DFT results

| formula | symmetry | system | theory | remark | result | observed |
|---|---|---|---|---|---|---|
| half-Heusler TiNiSi | - | - | MACE-MPA-0+D3(BJ) (machine-learned potential) | - | volume per atom 13.9 Å³ per atom | TiNiSi (Pnma): volume 13.19 Å³/atom (diffraction) |
| orthorhombic AgCuAl | Imm2 | neutral vacant copper site, 27-atom cell, from the pure elements | AM05 | doubtful: it includes the strain energy of another functional's geometry | ΔEf 0.53 eV | - |
| rhombohedral CdGeBr₆ | R3 | sheet, 3 layers | PBE+D3 | doubtful | E_vac − E_VBM 6.85 eV | - |
| trigonal ordered MoS₁.₇₅Se₀.₂₅ | P3m1 | arsenic dopant on a sulfur site (site 3 of 7), 14.3% As | PBE+D3(BJ) | doubtful | net μ_spin per cell 0.149 Bohr magnetons; maximum atom-resolved spin moment 0.077 Bohr magnetons | - |
| rhombohedral ordered Cd₀.₅Hg₀.₅S | R3m | selenium dopant on a sulfur site (next to 3 Cd and 1 Hg), 1 in 14 | r2SCAN | - | lattice constant a 4.195 angstrom; lattice constant c 20.50 angstrom; doped-site bond distance d_avg, averaged over the 4 nearest neighbours 2.648 angstrom; volume change per atom 0.915 % | - |
| ZrTi3O8 | P2 | - | B3LYP | - | computed widest band gap in the vicinity of the Fermi level 4.658 eV; computed HOMO-LUMO energy gap ΔEHL 4.658 eV | - |
| rhombohedral ordered Sn₀.₁₂₅Ge₀.₁₂₅Si₀.₇₅ | R3m | - | r2SCAN | - | lattice constant a 7.931 angstrom; lattice constant c 9.691 angstrom | - |
| FeTeS | P21/c | (010) surface, 8.9 Å film | PBE | doubtful | surface energy σ 0.39 J m⁻² | - |